r2SCAN meta-GGA predicts that MnPd8Au2 (C2/m) has an atomic volume of 15.4 Å³/atom.

r2SCAN meta-GGA gives Ba8Au3In2 (Cmmm) an atomic volume of 42.5 Å³/atom.

r2SCAN meta-GGA predicts that Pd3Au2Zn4 (C2/m, No. 12) has an atomic volume of 14.8 Å³/atom.

r2SCAN meta-GGA gives NaPm(SO4)2 (P21/m) an atomic volume of 13.2 Å³/atom.

r2SCAN meta-GGA gives LiNiGa (P6_3/mmc, No. 194) an atomic volume of 12.5 Å³/atom.

r2SCAN meta-GGA gives Th2Mn2Si2C (C2/m, No. 12) an atomic volume of 18.1 Å³/atom.

r2SCAN+rVV10 predicts that Pu2HBr3 (C2/m, No. 12) has an atomic volume of 26.3 Å³/atom.

r2SCAN meta-GGA gives Ce6Mg23Ge (Fm-3m) an atomic volume of 25.8 Å³/atom. In the lab, it shows a volume of 25.92 Å³/atom (298 K, diffraction).

r2SCAN meta-GGA predicts that HfMnIrAl (I-4m2, No. 119) has an atomic volume of 15.8 Å³/atom.

r2SCAN+rVV10 predicts that K3NpSb2Se6 (C2/m, No. 12) has an atomic volume of 29.4 Å³/atom.

r2SCAN meta-GGA gives SrPdIn6 (P4/mmm, No. 123) an atomic volume of 26.0 Å³/atom.

r2SCAN meta-GGA gives Rb2Ce(BO3)2 (R-3m) an atomic volume of 15.1 Å³/atom.

r2SCAN meta-GGA gives AgPbSbS3 (P2_1/c, No. 14) an atomic volume of 24.3 Å³/atom. As measured, it has a volume of 23.67 Å³/atom (diffraction).

r2SCAN meta-GGA predicts that BaSr2Np3N8 (R3m) has an atomic volume of 17.9 Å³/atom.

r2SCAN+rVV10 gives Ag2Te2Se (C2/m, No. 12) an atomic volume of 25.8 Å³/atom.

r2SCAN+rVV10 gives NaLiHfCl6 (P-31c, No. 163) an atomic volume of 23.6 Å³/atom.

r2SCAN meta-GGA predicts that Ba4Pt3O9 (P1) has an atomic volume of 15.9 Å³/atom.

r2SCAN meta-GGA predicts that Sc8C2O (C2/m, No. 12) has an atomic volume of 18.2 Å³/atom.

r2SCAN meta-GGA predicts that URh6Si4 (P-6m2, No. 187) has an atomic volume of 14.5 Å³/atom.

r2SCAN meta-GGA predicts that La6Ru2RhPt (R3, No. 146) has an atomic volume of 29.5 Å³/atom.

r2SCAN meta-GGA predicts that ScMgCo (I4mm) has an atomic volume of 18.0 Å³/atom.

r2SCAN+rVV10 predicts that CsNaAgCl3 (P2_1/m, No. 11) has an atomic volume of 28.2 Å³/atom.

r2SCAN+rVV10 predicts that Y2ScIn3Se6 (C2/m, No. 12) has an atomic volume of 27.0 Å³/atom.

r2SCAN+U gives Na4Y3MoO8 (R-3m, No. 166) an atomic volume of 13.2 Å³/atom.